Ti2As [I4/mmm] by HSE06 hybrid DFT => theoretical bandgap 0.00 eV
HfMo<sub>2</sub>N<sub>2</sub> [No. 71], on the lattice of HfTi2N2 by HSE06 hybrid DFT => theoretical bandgap 0.00 eV
Ga<sub>5</sub>AlAs<sub>4</sub>Sb<sub>2</sub> [No. 156] by DFT (PBEsol) => theoretical bandgap 0.00 eV
Zr<sub>3</sub>TiP<sub>2</sub>Se<sub>4</sub> [No. 6] by r2SCAN meta-GGA => theoretical bandgap 0.00 eV
MgZn<sub>4</sub>S<sub>2</sub>Se<sub>3</sub> [No. 160] by SG4 => theoretical bandgap 1.48 eV
PtSe2 [R-3m] by HSE12s => theoretical bandgap 0.47 eV; vs experiment: PtSe2 (1T, P-3m1): band gap = 0.62 eV (film, bilayer, scanning tunneling spectroscopy)
cubic SrF2 [Fm-3m] by mBJ => theoretical bandgap 10.77 eV
alpha-SnS, +2% uniaxial strain along [001], other dimensions held by HISS => theoretical bandgap 1.65 eV; vs experiment: unstrained SnS (orthorhombic (GeS-type, Pnma)): band gap = 1.16 eV (single crystal, 20 K, x-polarised optical absorption)
Sr<sub>4</sub>PbO<sub>5</sub> [No. 79] by RS-DDH => theoretical bandgap 4.40 eV
SnHfV<sub>2</sub>S<sub>8</sub> [No. 10] by r2SCAN+D3(BJ) => theoretical bandgap 0.00 eV
ScInPbBr<sub>6</sub> [No. 149] by r2SCAN meta-GGA => theoretical bandgap 2.72 eV
W<sub>3</sub>Hg [No. 223], on the lattice of Ta3Hg by r2SCAN meta-GGA => theoretical bandgap 0.00 eV
ZrNbSi<sub>2</sub>As<sub>2</sub> [No. 99], on the lattice of TiNbSi2As2 by MS1 => theoretical bandgap 0.00 eV
MgYNO [No. 26] by DD-r2SCANH => theoretical bandgap 3.39 eV
ScAgS<sub>2</sub> [No. 156] by DFT-LDA => theoretical bandgap 1.21 eV
YAl<sub>2</sub>Si<sub>2</sub> [No. 12] by vdW-DF3-opt2 => theoretical bandgap 0.00 eV; vs experiment: YAl2Si2 (CaAl2Si2 type, P-3m1): band gap = 0 eV (a metal, no gap)
ordered Mg<sub>0.4</sub>Cd<sub>0.6</sub>S [No. 160], at 2 GPa by DFT-LDA => theoretical bandgap 1.80 eV
Ca<sub>3</sub>In<sub>3</sub>S<sub>3</sub>I<sub>2</sub>Cl [No. 8] by GW (G0W0@r2SCAN) => theoretical bandgap 3.12 eV
Co2GaGe [Fm-3m] by revTPSS => theoretical bandgap 0.00 eV
Sn<sub>3</sub>PbTe<sub>4</sub> [No. 221] by PBE0 => theoretical bandgap 1.10 eV
B2PAs [I-42d] by PBE0 => theoretical bandgap 2.55 eV
NaLiZrSe<sub>3</sub> [No. 12], +1.6% biaxial strain in the (001) plane by mBJ => theoretical bandgap 1.79 eV
AgTi<sub>5</sub> [No. 187] by HSE06 hybrid DFT => theoretical bandgap 0.00 eV
CaZrGeO<sub>5</sub> [No. 15] by DD-RSH-CAM => theoretical bandgap 7.45 eV
CrV<sub>2</sub>ScN [No. 123] by HSE06 hybrid DFT => theoretical bandgap 0.00 eV
rock-salt GaTe, -1% uniaxial strain along [111] by HSE06 hybrid DFT => theoretical bandgap 0.00 eV; vs experiment: unstrained GaTe (layered, C2/m): band gap = 1.66 eV (300 K)
Cs<sub>2</sub>AuCuSe<sub>2</sub> [No. 12] by r2SCAN meta-GGA => theoretical bandgap 1.74 eV
Mg3Hg3Se4Te2 [P3m1] by HSE12 => theoretical bandgap 0.65 eV
NiCoO<sub>2</sub> [No. 166] by HISS => theoretical bandgap 0.00 eV
reidite (ZrSiO<sub>4</sub>) [No. 88], +2.4% biaxial strain in the (001) plane by GLLB-SC => theoretical bandgap 7.28 eV; vs experiment: unstrained ZrSiO4 (amorphous): band gap = 6.0 eV
HfNb<sub>2</sub>TaC<sub>4</sub> [No. 10] by DFT (PBEsol) => theoretical bandgap 0.00 eV
Na<sub>2</sub>Li<sub>2</sub>SnO<sub>4</sub> [No. 12], -1.5% uniaxial strain along [100] by r2SCAN meta-GGA => theoretical bandgap 2.85 eV